Computed values

Calculations on TaAsCl [P-6m2, #187] with DFT (LDA) yield an energy of formation of -0.59 eV/atom. Calculations on InAuTeSe [R3m, #160] with DFT (PBE) yield a density of states within about 0.2 eV of the Fermi level of 0.560 states/eV per atom and a mean Fermi velocity of 6.467 10⁵ m/s. Calculations on wurtzite gallium nitride [P63mc, #186] ((11-20) plane strained biaxially by +2.4%) with DFT (PBE) (remark: without LO-TO splitting) yield a top optical phonon of 617 cm-1. Experimentally, unstrained GaN (P63mc) has a highest zone-centre phonon of 692 cm⁻¹ (300 K, inelastic x-ray scattering). Calculations on PdCo4Fe5 [P4/mmm, #123] ((001) plane strained biaxially by +1%) with DFT (r2SCAN) yield a net moment of 2.31 μB/atom. With DFT (r2SCAN), we obtain for fcc copper (-0.8% uniaxial strain parallel to [110]) a calculated band gap of 0.00 eV. When unstrained Cu (Fm-3m) is measured, the band gap is 0 eV (a metal, no gap). With rSCAN, we obtain for wurtzite lithium bromide a volume of 25.2 Å³/atom. When LiBr (Fm-3m) is measured, the volume is 20.81 Å³/atom (diffraction). With DFT (PBE), we obtain for MoWTaN3 [P3m1, #156] ((0001) plane strained biaxially by +2%) a volume of 10.8 Å³/atom. With DFT (PBEsol), we obtain for ordered TiSi0.625Ge0.375 [Pm, #6] a volume of 14.7 Å³/atom. With Stillinger-Weber (force field), we obtain for ZnHg6SeTe6 [R3m, #160] a bulk modulus of 46 GPa. With MACE-MPA-0 (machine-learned potential), we obtain for SnCa2Sb [Amm2, #38] ((010) plane strained biaxially by +1.6%) a volume of 30.7 Å³/atom. With DFT (PBEsol), we obtain for α-bismuth (+1.5% uniaxial strain parallel to [1-100]) a volume of 34.5 Å³/atom. Measurements on unstrained Bi (R-3m) find a volume of 35.39 Å³/atom (diffraction). With DFT (PBE), we obtain for tetragonal zirconium oxysulfide [P4/nmm, #129] ((001) plane strained biaxially by +2%, remaining dimensions unchanged) a calculated band gap of 0.95 eV. With DFT (PBE), we obtain for zinc pyroarsenate [C2/m, #12] ((010) plane strained biaxially by +1.2%) a hole mass (harmonic mean over directions) of 1.633 m_e, an energy relative to the unstrained cell of 1.269 meV/atom and a mean in-plane stress, positive in tension of 1.703 GPa. Calculations on scandium monotelluride [Fm-3m, #225] with DFT (LDA) yield an elastic constant C44 of 17.67 GPa. With DFT (PBE), we obtain for MnNb2Si6 [C222, #21] a volume of 13.8 Å³/atom. With DFT (r2SCAN), we obtain for a sheet of Ga4Se3Te3 a mean electron mass of 0.27 m_e. With DFT (PBEsol), we obtain for PtCoAl4 [P4/mmm] a density of 6.272 g/cm³, a mean distance to the nearest neighbour of 2.475 Å, a lattice constant a of 4.198 Å, a lattice constant c of 5.436 Å and a mean distance from the Pt site to its 10 nearest neighbours of 2.577 Å. With DFT (PBE), we obtain for ordered Sc0.5Al0.5N [P3m1, #156] (+3.6% uniaxial strain parallel to [11-20]) a volume of 12.7 Å³/atom. With DFT (PBEsol), we obtain for a sheet of MoW2Te2SSe3 (biaxial in-plane strain ε = -1.5%) (remark: doubtful) an ionization energy of 4.96 eV. With DFT (PBE), we obtain for a sheet of germanium selenide (biaxial in-plane strain ε = -2%) an energy relative to the unstrained cell of 6.190 meV/atom and a mean in-plane stress, positive in tension of -1.240 N/m. With AM05, we obtain for ZrNbSr2O6 [P4/mmm, #123] a volume of 13.6 Å³/atom. Calculations on ordered GeS0.25Te0.75 [Pm, #6] with hybrid DFT (HSE06) (remark: doubtful) yield a calculated smallest direct gap of 0.418 eV. Calculations on TiSi3O8 [C2/m, #12] (at the lattice parameters of TiGe3O8) with PBE0 yield a calculated band gap of 4.04 eV. With DFT (PBE), we obtain for GeSi2O6 [C222, #21] (+1% uniaxial strain parallel to [010]) a mean electron mass of 0.54 m_e. Calculations on NbZrV2Si4 [Pmm2] (at 8 GPa) with DFT (r2SCAN) yield a longest distance from Si to its first shell of neighbours of 2.930 Å and a change in volume of -4.679 %. Calculations on hafnium nitride [P63mc, #186] with DFT (PBE) yield a density of 10.74 g/cm³, a mean distance to the nearest neighbour of 2.123 Å, a lattice constant a of 3.488 Å, a lattice constant c of 5.647 Å and a shortest distance from Hf to another atom of 2.123 Å. As measured, HfN (NaCl type, Fm-3m) has a density of 13.6 g/cm³. With DFT (PBEsol), we obtain for NbTaK2O6 [C2, #5] a hole mass (harmonic mean over directions) of 1.620 m_e. Calculations on NaMg14V [P-6m2] (-0.8% biaxial strain in the (0001) plane) with MACE-MPA-0 (machine-learned potential) yield a volume of 22.5 Å³/atom. Calculations on SbI3 [P63] with PET-OMat-S+D3(BJ) (machine-learned potential) yield a lowest optical phonon at the zone centre (negative if imaginary) of 36.03 cm⁻¹. Calculations on HgZnS2 [P3m1] (on the lattice of HgZnSe2) with PBE+D3(BJ) (remark: doubtful: the gap is so narrow that the bands may be crossed or inverted) yield a calculated smallest direct gap of 0.142 eV. With DFT (PBEsol), we obtain for ordered In0.25Al0.75N [P3m1, #156] ((0001) plane strained biaxially by -1.5%) a strain normal to the (0001) plane of 0.859 %. Calculations on TaRuBa2O6 [Fm-3m, #225] (+1% uniaxial strain parallel to [001]) with DFT (PBEsol) yield a net moment of 0.10 μB/atom.